Calculated properties

With r2SCAN+rVV10, we obtain for monoclinic ordered MoS0.5Se1.5 (Cm, no. 8) a minimum distance from Se to its nearest neighbors of 2.492 Å and a maximum distance from Se to its first-shell neighbors of 2.642 Å.

Calculations on triclinic Cu2ZnCdGa2S6 (P1, no. 1) with DFT-LDA yield a directionally averaged hole effective mass (harmonic mean) of 0.366 mₑ.

With PBEsol+DMFT, we obtain for cubic Fe7Ge (Fm-3m, no. 225) a calculated band-gap energy of 0.00 eV.

With HSE06+D3, we obtain for CO2 (Pa-3) a calculated band-gap energy of 8.56 eV.

With PET-OMat-S (machine-learned potential), we obtain for orthorhombic CoIrNi2Si4 (Pmm2, no. 25) a formation energy per atom of -0.47 eV/atom.

Calculations on tetragonal FeIr4Al3 (P4/mmm, no. 123) with r2SCAN meta-GGA yield a polycrystalline transverse sound velocity of 2.841 km s⁻¹ and a Debye temperature from elastic constants of 397.4 K.

With DFT (PBEsol), we obtain for trigonal Cd2ZnS2Se (P3m1, no. 156) (external pressure of 1.5 GPa) a V/N of 23.3 Å³/atom.

With DFT (PBEsol), we obtain for Ca2AuO2I (R-3m) (-0.75% biaxial strain in the (10-10) plane) a lowest photon energy hν with α ≥ 10 μm⁻¹ of 3.109 eV, a reflectance at 589 nm of 18.16 %, an optical constant n at 589 nm of 2.485, an extinction coefficient κ (λ = 589 nm) of 0.000, an optical constant n at 193 nm of 2.302 and an extinction coefficient κ (λ = 193 nm) of 1.370.

With rVV10, we obtain for C24H16S2 (P21/c) (at 2 GPa) a V/N of 8.7 Å³/atom. When C24H16S2 (P21/c) at ambient pressure is measured, the volume is 10.14 Å³/atom (293 K, diffraction).

Calculations on monoclinic C8H7NO2 (P2_1, no. 4) with PBE0+SOC yield a calculated lowest direct band-gap energy E_dir of 4.162 eV.

Calculations on cubic CaZn (Pm-3m, no. 221) with PET-OMat-S (machine-learned potential) yield a polycrystalline shear modulus in the Voigt-Reuss-Hill approximation of 21.46 GPa, an E_Hill of 52.05 GPa, a C11 of 52.51 GPa, a C12 of 19.09 GPa, a C44 of 25.37 GPa and a VRH Poisson's ratio of 0.213.

With DD-r2SCANH, we obtain for orthorhombic CaTiO3 (Amm2, no. 38) a calculated lowest direct band-gap energy E_dir of 4.896 eV. In the lab, CaTiO3 (orthorhombic perovskite, Pnma) shows a smallest direct gap of 3.5 eV (Gamma-Gamma, approximate).

With rev-vdW-DF2, we obtain for trigonal Hf2SnS5Se (P3m1, no. 156) (biaxial ε_∥ = +1.5%, (0001) plane) a directionally averaged hole effective mass (harmonic mean) of 0.320 mₑ, an energy difference ΔE with respect to the unstrained lattice of 4.621 meV/atom and a mean biaxial stress (tension positive) of 2.208 GPa.

With DFT (PBEsol), we obtain for BaF2 (P4/nmm) (-1.5% uniaxial strain along [110], other dimensions held) a calculated lowest direct band-gap energy E_dir of 6.370 eV. As measured, unstrained BaF2 (fluorite, Fm-3m) has a smallest direct gap of 11.0 eV (single crystal, Γ15-Γ1 interband transition, above exciton peak, reflection spectra).

With DFT-LDA, we obtain for trigonal Zr2Pt2Se7Te (P3m1, no. 156) a DOS within ~0.4 eV of E_F of 0.248 states/eV per atom.

Calculations on RaHg2P2 (P-3m1) with WC yield a DOS within ~0.2 eV of E_F of 0.074 states/eV per atom.